Calculated properties

GGA-PBEsol gives Si_Sb in enargite-type Cu3SbS4 (1 of 4 replaced) an electronic density of states near the Fermi level (within about 0.4 eV) of 0.316 states/eV per atom.
LDA predicts that Li_i^{0} in Hg2TeBr3 [P2_1/c] (24 atoms/cell) (remark: doubtful: the moment doesn't fit the electron count, so bands are partly filled on this k-mesh) has a total magnetization of the cell of 0.832 μB and a highest spin magnetic moment among all atomic sites of 0.211 μB.
GGA-PBEsol predicts that Tl substituting for In in InGaAlSb3 [P2] (1 in 4) has a ΔE_sub of 0.55 eV.
PBEsol+D3(BJ) predicts that the (11-20) surface of Cd3ZnS3Te [R3m] (12.4 Å film) has a valence band maximum below the vacuum level of 5.86 eV.
GGA-PBEsol gives Pd4Ni5 [I4/mmm] a cell length a of 7.754 Å and a cell parameter along the c axis of 3.704 Å.
r²SCAN-L predicts that V_F^{0} in HgGeF6 [R-3] (vs. pure elements, 32 atoms/cell) (remark: doubtful: it includes the strain energy of another functional's geometry) has a defect formation enthalpy ΔHf of 3.77 eV.
HSE06 predicts that ScNiCu [I4mm] has a calculated bandgap of 0.00 eV.
HSE06 gives a (11-20) slab of Cs5CuSb2 [R-3m] (12.7 Å thin film) a mean nearest-neighbour distance of 3.278 Å, a film thickness measured between the outermost atomic centers of 10.91 Å and a smallest interatomic separation of 2.521 Å.
HSE06 predicts that a (100) slab of SrIrBN [P4/nmm] (5.6 Å thin film) (remark: doubtful: it includes the strain energy of another functional's geometry) has a γ_surf of 1.55 J/m².
r²SCAN+rVV10 gives ZrReSe4 [C2/m] a cell length a of 12.19 Å, a cell parameter along the b axis of 6.952 Å, a cell parameter along the c axis of 6.717 Å, a density ρ of 7.248 g/cm³, a mean nearest-neighbour distance of 2.558 Å and a lattice angle β of the conventional cell of 107.3 °.
Experimentally, GeS2 (P42/nmc) has a = 3.469, c = 10.975 Å (powder, Rietveld refinement). Experimentally, GeS2 (phase not stated) has a density of 2.94 g/cm³ (287 K). r²SCAN+D3(BJ) gives germanium disulphide [P4_2/nmc] a cell length a of 3.472 Å, a cell parameter along the c axis of 10.99 Å, a density ρ of 3.427 g/cm³, a mean nearest-neighbour distance of 2.233 Å and an average distance d_avg from Ge to the 4 nearest atoms of 2.233 Å.
PET-OMat-S (machine-learned potential) predicts that Mg3Ga [Pm-3m] has an atomic volume of 20.5 Å³ per atom.
GGA-PBEsol predicts that InGaB2As2P2 [P1] has an energy of mixing ΔE_mix (reference states: InGaB2As4 and InGaB2P4, both in space group Cm) of 14.21 meV atom⁻¹.
HSE06 gives W_Mo in molybdenum mononitride [P3m1] (1 of 18 replaced) (remark: doubtful: it includes the strain energy of another functional's geometry) a ΔE_sub of 0.34 eV.
GGA-PBEsol gives MgLaPd4In2 [R-3m] an electronic density of states near the Fermi level (within about 0.4 eV) of 0.504 states/eV per atom.
r²SCAN predicts that a (010) slab of Zr2Ti3Ge4 [P2_1/c] (10.3 Å thin film) has a mean nearest-neighbour distance of 2.608 Å, a film thickness measured between the outermost atomic centers of 9.084 Å and a smallest interatomic separation of 2.533 Å.
GGA-PBEsol gives a (001) slab of Co2Ag2Cu (film thickness ~11 Å, plane indexed on the ordered lattice, Ru replacing the outermost Ag atoms) an electronic density of states near the Fermi level (within about 0.2 eV) of 1.308 states/eV per atom, a DOS spin polarization near EF of -20.90 % and a highest spin magnetic moment among all atomic sites of 1.735 μB.
r²SCAN gives MgIrP [P2_1/c] a smallest interatomic separation of 2.280 Å.
vdW-DF3-opt2 predicts that a (100) slab of Rb2NaHgF6 [I4/m] (9.2 Å thin film) (remark: doubtful: it includes the strain energy of another functional's geometry) has a γ_surf of 0.42 J/m².
HSE06 gives Ag substituting for Cu in NiAs-type SnCu [P63/mmc] (1 in 16) (remark: doubtful) an electronic density of states near the Fermi level (within about 0.4 eV) of 0.253 states/eV per atom.
HSE03 predicts that Sc4As3Te [P63/mmc] has an electronic density of states near the Fermi level (within about 0.4 eV) of 0.265 states/eV per atom.
PET-OMat-S (machine-learned potential) gives Zn2Al3MnS8 [R-3m] an incompressibility of 79 GPa.
r²SCAN gives Ti substituting for Nb in Nb2Mn3Ge [P63/mmc] (1 in 12) (remark: doubtful) an electronic density of states near the Fermi level (within about 0.4 eV) of 0.832 states/eV per atom, a DOS spin polarization near EF of -2.30 %, a total magnetization of the cell of 28.04 μB and a highest spin magnetic moment among all atomic sites of 2.429 μB.
HSE06@PBE predicts that AlGa2B3N6 [P31m] has a calculated bandgap of 5.14 eV.
SCAN+rVV10 gives the (100) surface of In4GaAs2Sb3 [Imm2] (8.9 Å film) a valence band maximum below the vacuum level of 4.75 eV.
vdW-DF-cx predicts that a (100) slab of WCr5 [C2/m] (8.6 Å thin film) (remark: doubtful: it includes the strain energy of another functional's geometry) has a γ_surf of 3.85 J/m².
M06-SX predicts that CrTiHfN3 [P3m1] (remark: not the ground state) has a highest spin magnetic moment among all atomic sites of 2.799 μB.
GGA-PBEsol predicts that Cu substituting for Cr in WCrMn4 [F-43m] (1 in 4) has a cell length a of 6.509 Å, a ⟨d⟩ from the doped site to its 16 NNs of 2.723 Å and a volume change per atom of 0.163 %.
SevenNet-0 (machine-learned potential) predicts that Si_i^{0} in tugtupite (Na4BeAlSi4O12Cl) (vs. pure elements, 46 atoms/cell) has a defect formation enthalpy ΔHf of 3.91 eV.
r²SCAN gives Ga13CN [R3m] an atomic volume of 19.2 Å³ per atom.
GGA-PBEsol predicts that V substituting for Ti (13-fold site) in Ti4Rh3Co [P4/mmm] (1 in 16) has a ΔE_sub of 0.91 eV.
r²SCAN+D3(BJ) predicts that ZnSb2 [P43212] (remark: doubtful: it includes the strain energy of another functional's geometry) has a formation energy from the elements of -0.04 eV atom⁻¹.